Calculated properties

Crystal, Symmetry, System, Theory, Result, lab value
pyrite-type nickel diphosphide, -, (100) surface plane, RPBE, RPBE adsorption energy of C 3.371 eV, -
Bi2S6O21, P-1, -, r2SCAN, magnetic moment per atom 0.00 Bohr magnetons per atom, -
ScB3O6, Ibam, -, HSE06, magnetic moment per atom 0.00 Bohr magnetons per atom, -
C15 Co2Sc, -, -, r2SCAN, density ρ 6.59 g/cm^3; energy above the convex hull of competing phases -49 meV per atom; energy of cohesion 4.77 eV per atom; DOS at EF 0.98 per eV per atom, -
gallium(II) sulfide, Pnnm, -, r2SCAN, density ρ 3.70 g/cm^3; energy above the convex hull of competing phases 66 meV per atom; energy of cohesion 3.61 eV per atom, "GaS (hexagonal (lamellar), P63/mmc): density 3.86 g/cm³"
IrAgS2, R-3m, -, r2SCAN+rVV10, K0 113 GPa, -
ordered Mg0.75Cd0.25Se, P-43m, -, r2SCAN+rVV10, ΔHf -1.27 eV per atom, -
low-temperature lithium arsenate, -, -, r2SCAN, magnetic moment per atom 0.00 Bohr magnetons per atom, -
HfPrSbO6, P312, -, r2SCAN, volume 14.2 A^3/atom, -
AlCuP2S6, R3, -, r2SCAN, magnetic moment per atom 0.00 Bohr magnetons per atom, -
Sn2Be2AsP3, C2, -, DD-r2SCANH with spin-orbit coupling, calculated Eg 1.48 eV, -
Cu2GaAlSe2S2, C2, -, r2SCAN+rVV10, K0 82 GPa, -
SnTlPS4, Pna21, -, "an optimally tuned hybrid (PBE-based, with a spin-orbit correction)", calculated energy difference ΔEg between the smallest direct and fundamental band gaps using the optimally tuned (OT) hybrid 0.00 eV, -
Ga2Co3Ta, P-3m1, -, r2SCAN, volume 12.5 A^3/atom, -
MgB2C2, Ibam, NSP calculation, HSE06, calculated min. direct gap 1.56 eV; density ρ 2.56 g/cm^3, -
CaSbS2Br, Pnma, -, "a hybrid's calculation of manganese's light (HSE06 ΔSCF on r2SCAN+U's structure, scaled to measurement)", Eem(Mn²⁺) 1.684 eV, -